Calculated properties

- alpha-Ta<sub>2</sub>C: r2SCAN cell volume per atom 13.8 Å3/atom; vs lab value: volume 13.77 Å³/atom (293 K, diffraction)
- BiInHf<sub>2</sub>O<sub>8</sub> in P2, monoclinic: r2SCAN cell volume per atom 12.6 Å3/atom
- zinc-blende MgS: r2SCAN cell volume per atom 22.7 Å3/atom; vs lab value: MgS (Fm-3m): volume 17.61 Å³/atom (diffraction)
- MgNb<sub>2</sub>MoB<sub>4</sub> in P3m1, trigonal: r2SCAN cell volume per atom 11.7 Å3/atom
- BaCuSi<sub>2</sub>BS<sub>7</sub> in P3<sub>1</sub>, trigonal: r2SCAN cell volume per atom 20.0 Å3/atom
- Mn<sub>3</sub>Fe<sub>2</sub>CoNi<sub>3</sub> in P4mm, tetragonal: r2SCAN cell volume per atom 12.1 Å3/atom
- TiRu<sub>6</sub>Si<sub>5</sub> in Cmmm, orthorhombic: r2SCAN cell volume per atom 12.6 Å3/atom
- La<sub>2</sub>ZrO<sub>5</sub> in Pnma, orthorhombic: r2SCAN cell volume per atom 15.7 Å3/atom
- Fe<sub>5</sub>Co<sub>4</sub>Al in P4/nmm, tetragonal: r2SCAN cell volume per atom 11.5 Å3/atom
- Sc<sub>6</sub>CuSn<sub>2</sub> in P-62m, hexagonal: r2SCAN+rVV10 cell volume per atom 22.2 Å3/atom
- BiAlGe<sub>6</sub>O<sub>16</sub> in Pmmn, orthorhombic: r2SCAN cell volume per atom 9.8 Å3/atom
- Tl<sub>3</sub>Sr<sub>2</sub>YO<sub>8</sub> in P2<sub>1</sub>/m, monoclinic: r2SCAN cell volume per atom 14.8 Å3/atom
- Pd7In3 in C2/m: r2SCAN cell volume per atom 16.3 Å3/atom
- TaOs4Al3 in Im-3m: r2SCAN cell volume per atom 14.2 Å3/atom
- BiMgZnInO<sub>6</sub> in R3, rhombohedral: r2SCAN cell volume per atom 11.9 Å3/atom
- Hf<sub>6</sub>PtSb<sub>2</sub> in P-62m, hexagonal: r2SCAN cell volume per atom 21.2 Å3/atom
- Cs<sub>3</sub>ScNb<sub>2</sub>O<sub>8</sub> in P-3m1, trigonal: r2SCAN cell volume per atom 19.4 Å3/atom
- NaPaN<sub>2</sub> in I4<sub>1</sub>/amd, tetragonal: r2SCAN cell volume per atom 14.8 Å3/atom
- δ-TaN: r2SCAN cell volume per atom 10.6 Å3/atom; vs lab value: TaN (P6/mmm): volume 11.31 Å³/atom (diffraction)
- Ta6CoB2 in P-62m: r2SCAN cell volume per atom 14.4 Å3/atom
- Ti<sub>3</sub>Zn in Pm-3m, cubic: r2SCAN cell volume per atom 16.1 Å3/atom
- DyScRu<sub>4</sub>Si<sub>2</sub>C<sub>2</sub> in Amm2, orthorhombic: r2SCAN cell volume per atom 14.2 Å3/atom
- Nb5S4 in I4/m: r2SCAN cell volume per atom 17.3 Å3/atom
- ZrTa<sub>2</sub>B<sub>6</sub> in P6/mmm, hexagonal: r2SCAN cell volume per atom 9.5 Å3/atom